We ran PET-OMAD-S (machine-learned potential) on MgMoAu2 in P4/mmm (remark: without LO-TO splitting) and found that its highest zone-center phonon is 250 cm⁻¹.

When ordered Zn₀.₅Cd₀.₅Se in P4/mmm, tetragonal is calculated with HSE06 hybrid DFT (remark: without LO-TO splitting), the highest zone-center phonon is 173 cm⁻¹.

We ran GGA-PBEsol on Mg₂Zn₄S₃Se₃ in P2/m, monoclinic (remark: without LO-TO splitting) and found that its highest zone-center phonon is 310 cm⁻¹.

In the lab, LiInS2 (Pna21) shows a highest zone-centre phonon of 400.4 cm⁻¹ (single crystal, polarized infrared reflectivity fit). We ran GGA-PBEsol on lithium indium disulfide in R3m, rhombohedral (remark: without LO-TO splitting) and found that its highest zone-center phonon is 417 cm⁻¹.

When AlSnSe₃ in P3̄1m, trigonal is calculated with DFT-LDA (remark: without LO-TO splitting), the highest zone-center phonon is 324 cm⁻¹.

Experiment gives AgGaSe2 (I-42d) a highest zone-centre phonon of 252.1 cm⁻¹ (polarised infrared spectroscopy). We ran HSE06 hybrid DFT on chalcopyrite silver selenogallate (remark: without LO-TO splitting) and found that its highest zone-center phonon is 241 cm⁻¹.

When CrNi₂ in Immm, orthorhombic (at the lattice parameters of MoNi₂) is calculated with SevenNet-l3i5 (machine-learned potential) (remark: without LO-TO splitting), the highest zone-center phonon is 226 cm⁻¹.

We ran DFT-LDA on Al₂InP₃ in P6₃22, hexagonal (remark: without LO-TO splitting) and found that its highest zone-center phonon is 331 cm⁻¹.

We ran PET-MAD-S 1.6 (machine-learned potential) on La₃Mg₂Ga in P3̄m1, trigonal (remark: without LO-TO splitting) and found that its highest zone-center phonon is 203 cm⁻¹.

We ran GGA-PBEsol on In₃SbP₂As₂ in Amm2, orthorhombic (remark: without LO-TO splitting) and found that its highest zone-center phonon is 291 cm⁻¹.

We ran optB88-vdW on zirconium(IV) molybdate in P3̄m1, trigonal (remark: doubtful: it relaxed to a cell whose proportions differ from the given one's by over 8%; without LO-TO splitting) and found that its highest zone-center phonon is 975 cm⁻¹.

We ran r2SCAN meta-GGA on ordered FeAl₁.₅Ga₀.₅ in C2, monoclinic (biaxially strained by -0.5% in the (001) plane) (remark: without LO-TO splitting) and found that its highest zone-center phonon is 496 cm⁻¹.